When CsBi4Te6 (C2/m) is measured, a = 51.92, b = 4.402, c = 14.512 Å (single crystal, 293 K, single-crystal X-ray diffraction, on the paper's own axes). We ran PBE0 on CsBi4Te6 (C2/m, No. 12) and found that its lattice constant a is 52.354 Å, its lattice constant b is 4.404 Å, its lattice constant c is 14.734 Å and its cell angle β is 100.09 degrees.
In experiments on IrO2 (P42/mnm), a = 4.499, c = 3.153 Å (rutile, 300 K, synchrotron powder XRD). When IrO2 (P4_2/mnm, No. 136) is calculated with rev-vdW-DF2, the lattice constant a is 4.502 Å and the lattice constant c is 3.177 Å.
When Nb3Se5Cl7 (P2_1/m, No. 11) is calculated with optB88-vdW, the lattice constant a is 7.627 Å, the lattice constant b is 12.735 Å, the lattice constant c is 8.100 Å and the cell angle β is 106.73 degrees.
When BaIn2O4 (P2_1/c, No. 14) is calculated with GGA-PBE, the lattice constant a is 10.554 Å, the lattice constant b is 5.915 Å, the lattice constant c is 14.651 Å and the cell angle β is 110.12 degrees.
In the lab, AgSbO3 (Fd-3m) shows a = 10.32 Å (pyrochlore type, X-ray powder diffraction). We ran LAK on pyrochlore AgSbO3 and found that its lattice constant a is 10.387 Å.
Experiment gives Sb2O5 (C2/c) a = 12.65, b = 4.78, c = 5.42 Å (powder, X-ray diffraction, on the paper's own axes). We ran vdW-DF3-opt2 on Sb2O5 (C2/c) and found that its lattice constant a is 12.784 Å, its lattice constant b is 4.846 Å, its lattice constant c is 5.479 Å and its cell angle β is 103.75 degrees.
In experiments on ZnSb2O6 (P42/mnm), a = 4.664, c = 9.263 Å (trirutile). We ran revPBE on ordoñezite (ZnSb2O6) and found that its lattice constant a is 4.792 Å and its lattice constant c is 9.451 Å.
Measurements on Sc5Ga3 (P63/mcm) find a = 8.067, c = 6.036 Å (Si3Mn5 type). When Sc5Ga3 (P6_3/mcm, No. 193) is calculated with MS2, the lattice constant a is 8.066 Å and the lattice constant c is 5.897 Å.